Computed values

Compound; Space group; System; Functional; Remark; Result; measured
CrGe2S2Se; Immm, orthorhombic; -; DFT (LDA); -; "electronic density of states near the Fermi level (within about 0.4 eV) 0.270 states/eV per atom; electron spin polarization in an energy window around EF 88.95 %; max. atomic spin moment ms 3.884 Bohr magnetons"; -
B2NP; R3m; (11-20) surface, 8.7 Å film; DFT-PBEsol; -; E_vac − E_VBM 4.82 eV; -
Sn3SSe5; Cm; sheet, 2 layers; PBE+D3(BJ); -; hole effective mass (harmonic mean over directions) 0.343 m_0; -
(100) ordered Ga0.8Al0.2P surface; Imm2, orthorhombic; slab thickness = 5.8 Å; SevenNet-l3i5 (machine-learned potential); -; γ_surf 0.80 J m-2; -
Au2SnS3; Cc; neutral S-on-Au antisite (site 1 of 2), 36-atom cell, from the pure elements; PET-OMat-S (machine-learned potential); -; defect formation energy 1.37 eV; -
In2PSb; P3m1; (11-20) surface, 4.4 Å film; DFT-r2SCAN; -; E_vac − E_VBM 5.45 eV; -
AlGa3N3P3Sc2; Cm, monoclinic; -; MACE-MPA-0 (machine-learned potential); -; K0 86 GPa; -
GeHf2; I4/mcm, tetragonal; Zr on the Hf site (ZrHf), doped with 25% zirconium; DFT-r2SCAN; -; electronic density of states near the Fermi level (within about 0.4 eV) 0.398 states/eV per atom; -
GaInS3; R32, rhombohedral; -; optB88-vdW; doubtful: the k-points may have missed a band edge, or a crossing of bands; computed HOMO-LUMO gap 0.129 eV; -
(010) HfN3Ti2 surface; Immm, orthorhombic; slab thickness = 8.7 Å; DFT-PBE; -; WF 2.58 eV; -
(010) FeNiPd surface; Imm2, orthorhombic; slab thickness = 8.8 Å; DFT-PBEsol; -; "average nearest-neighbor distance 2.484 angstrom; slab thickness between the outermost nuclei 7.093 angstrom; minimum interatomic distance 2.425 angstrom"; -
ordered W0.5Mo0.5S2; Cm, monoclinic; freestanding sheet, 1-layer slab; HSE06@PBE; -; computed band gap 2.29 eV; W0.5Mo0.5S2 (alloy, P63/mmc): band gap = 2.2 eV (1 layer, 300 K, scanning tunnelling spectroscopy)
AlAs3In2; I-4m2, tetragonal; -; MACE-MPA-0 (machine-learned potential); -; ΔHf -0.31 eV atom⁻¹; -
Ca5Sr; C2/m, monoclinic; -; DFT-PBEsol; doubtful: it includes the strain energy of another functional's geometry; ΔHf 0.02 eV atom⁻¹; -
ordered Hf0.75Ti0.25S2; P2/m, monoclinic; -; DFT (LDA); -; hole effective mass (harmonic mean over directions) 0.655 m_0; -
α-NaFeO2-type SrHfN2; R-3m; (11-20) surface, 8.2 Å film; PET-MAD-S 1.6 (machine-learned potential); -; γ_surf 1.70 J m-2; -
GaIn3SSe3; P3m1, trigonal; neutral antisite In on the Se sublattice (InSe) (site 1 of 3), simulation box of 32 atoms; PBE+D3; doubtful; "total spin magnetic moment of the cell 0.333 Bohr magnetons; max. atomic spin moment ms 0.036 Bohr magnetons"; -
MgSiO3; C2/m; -; HSE06@PBE; -; computed band gap 6.27 eV; MgSiO3 (enstatite, Pbca): band gap = 8.8 eV (300 K, normal-incidence specular reflectance)
W4CrN5; Amm2; O substituting for N (site 3 of 5), 10% O; DFT-PBEsol; doubtful: differences from other cells or methods may come from unequal k-meshes, smearings or other settings; max. atomic spin moment ms 1.647 Bohr magnetons; -
(111) L12 Cu3Pd surface; -; slab thickness = 8.6 Å; DFT-PBE; -; electronic density of states near the Fermi level (within about 0.2 eV) 0.353 states/eV per atom; -
AlMnNiSi; F-43m, cubic; -; DFT-r2SCAN; -; net spin moment 0.06 μB/atom; -
(100) Pb2Se3Sn surface; I4/mmm, tetragonal; slab thickness = 6.4 Å; DFT-r2SCAN; -; "average nearest-neighbor distance 2.952 angstrom; slab thickness between the outermost nuclei 4.229 angstrom; minimum interatomic distance 2.906 angstrom"; -
C3Pb3Si2; P3m1, trigonal; freestanding sheet, 1-layer slab; PET-MAD-S 1.6 (machine-learned potential); doubtful: it includes the strain energy of another functional's geometry; ΔHf 0.58 eV atom⁻¹; -
Ba2GeS2Se2; P2_1/m, monoclinic; -; RPBE; doubtful: it includes the strain energy of another functional's geometry; ΔHf -1.33 eV atom⁻¹; -
ordered ZnTe0.25Se0.75; R3m, rhombohedral; neutral Se vacancy (VSe) (site 2 of 3), simulation box of 32 atoms; DFT-PBEsol; -; "average outward displacement of the defect's nearest neighbors -0.089 angstrom; maximum host-atom displacement 0.767 angstrom"; -
nickeline (AsNi); -; (11-20) surface, slab thickness = 5.5 Å; DFT-PBEsol; -; WF 4.92 eV; -
CdPbSe2; R-3m, rhombohedral; neutral Cd vacancy (VCd), simulation box of 28 atoms; DFT-PBEsol; -; "average outward displacement of the defect's nearest neighbors 0.126 angstrom; maximum host-atom displacement 0.138 angstrom"; -
Bi3SbSe3Te3; Pm; -; PET-MAD-S 1.6+D3(BJ) (machine-learned potential); -; volume per atom 31.3 Å^3/atom; -
InGaAlAs3; Imm2; (100) surface, 10.3 Å film; HSE06@PBE; -; computed smallest direct gap 1.631 eV; -
(100) Al2BP3 surface; I-4m2, tetragonal; slab thickness = 3.6 Å; DFT-PBEsol; -; computed band gap 1.31 eV; -
HfPtS2Se2; Pm, monoclinic; Br on the Se site (BrSe) (next to 2 Hf and 1 Pt), site fraction 1/8; DFT-PBE; -; computed HOMO-LUMO gap 0.000 eV; -
Ca2SnZn; Amm2, orthorhombic; -; DFT (LDA); "doubtful: it relaxed to a cell whose proportions differ from the given one's by over 8%; without LO-TO splitting"; highest optical phonon frequency at Γ 210 cm^-1; -